We ran r2SCAN meta-GGA on Cs₂KTa(O₂)₄ (space group I4̄2m, #121) and found that its incompressibility is 31 GPa.

We ran r2SCAN meta-GGA on BaNdGaO₄ (space group I4mm, #107) and found that its incompressibility is 142 GPa.

We ran r2SCAN meta-GGA on η-MgZn₂ and found that its incompressibility is 75 GPa. In experiments on it, the bulk modulus is 60.2 GPa (single crystal, Hill average of measured single-crystal elastic constants).

When DyCuGe (space group P6₃mc, #186) is calculated with r2SCAN meta-GGA, the incompressibility is 92 GPa.

When LaY₂TaO₇ (space group Cmcm, #63) is calculated with r²SCAN+rVV10, the incompressibility is 171 GPa.

We ran r2SCAN meta-GGA on Li₂ThCl₆ (space group P3̄1m, #162) and found that its incompressibility is 28 GPa.

We ran r²SCAN+rVV10 on MgHgSn₂P₄ (space group I4̄, #82) and found that its incompressibility is 67 GPa.

We ran r2SCAN meta-GGA on Bi₃ScO₆ (space group R3̄, #148) and found that its incompressibility is 74 GPa.

When Ag₂CdSnTe₄ (space group I4̄2m, #121) is calculated with r2SCAN meta-GGA, the incompressibility is 41 GPa.

We ran r2SCAN meta-GGA on Mg₃WN₄ (space group Pmn2₁, #31) and found that its incompressibility is 130 GPa.

When HfTa₃N₄ (space group Pm3̄m, #221) is calculated with r2SCAN meta-GGA, the incompressibility is 334 GPa.

We ran r²SCAN+rVV10 on MgRh₂ (space group Pnma, #62) and found that its incompressibility is 169 GPa.

When KNbCl₆ (space group C2/c, #15) is calculated with r²SCAN+rVV10, the incompressibility is 17 GPa.

When Mg6Sn2Ge (space group P-3m1) is calculated with r2SCAN meta-GGA, the incompressibility is 49 GPa.

We ran r2SCAN meta-GGA on GdFeO3-type YTiO₃ and found that its incompressibility is 194 GPa. Experiment gives it a bulk modulus of 163 GPa (GdFeO3-type perovskite, isothermal, from high-pressure compression).

When MgHgGe₂P₄ (space group I4̄, #82) is calculated with r²SCAN+rVV10, the incompressibility is 76 GPa.